DFT results

| formula | space group | case | theory | remark | result | experiment |
|---|---|---|---|---|---|---|
| orthorhombic ZnNiPdCa2 | Imm2 | - | r²SCAN-L | - | density of states within about 0.2 eV of the Fermi level 0.469 states/eV per atom | - |
| monoclinic GaAlIn4N6 | Pm | -1% uniaxial deformation along [100] | HSE06 | - | calculated band gap 1.3 eV | - |
| InGa3Te2Se2 | R3m | -1% biaxial strain in the (0001) plane | rVV10 | - | lowest optical phonon at the zone centre (negative if imaginary) 19.06 cm⁻¹ | - |
| Li2GeMoN4 | I-4 | - | SOGGA | - | calculated band gap 1.6 eV | - |
| tetragonal MoW5Si2 | P-4m2 | in the V5MoSi2 lattice | PBEsol | - | density of states within about 0.2 eV of the Fermi level 0.369 states/eV per atom | - |
| hexagonal LiAgNaSb | P63mc | ε_biax = +1% in the (0001) plane | vdW-DF3-opt1 | - | energy relative to the unstrained cell 1.072 meV/atom; mean in-plane stress, positive in tension 0.881 GPa | - |
| BaMnFeP2 | I-4m2 | - | HSE06 | - | calculated band gap 0.0 eV | - |
| monoclinic Hf3GeO8 | C2/m | - | PBEsol | - | volume 12 Å³ per atom | - |
| rhombohedral HfAs | R3m | - | r2SCAN | doubtful | resistivity from phonons at 300 K (in the basal plane) 48.71 μΩ cm; resistivity from phonons at 300 K (along c) 84.01 μΩ cm; electron-phonon coupling constant λ 0.129; electrons' mean free path at 300 K 12.64 nm | - |
| Li2Ga2S2TeSe | C2 | - | PET-OMAD-S+D3(BJ) (machine-learned potential) | - | volume 22 Å³ per atom | - |
| monoclinic Al2Ga4N4SbP | Cm | - | r2SCAN | - | density 5.122 g/cm³; mean distance to the nearest neighbour 2.022 Å; lattice constant a 5.994 Å; lattice constant b 10.38 Å; lattice constant c 5.988 Å; β of the conventional cell 109.4 ° | - |
| tetragonal GeHf2SiSb2 | P-4m2 | - | WC | - | volume 20 Å³ per atom | - |
| Cs3Na3P2 | R-3m | - | SCAN0 | - | calculated smallest direct gap 1.816 eV | - |
| hexagonal In2O (diindium monoxide) | P63mc | in the Sc2O lattice | HSE06 | - | density of states within about 0.2 eV of the Fermi level 0.253 states/eV per atom | - |
| trigonal HgBr2 (mercury dibromide) | P3m1 | - | r²SCAN+rVV10 | - | volume 29 Å³ per atom | HgBr2 (Cmc21): volume = 32.73 Å³/atom (diffraction) |
| cubic Pd2InTlF6 | Fm-3m | - | HSE06 | - | calculated band gap 0.0 eV | - |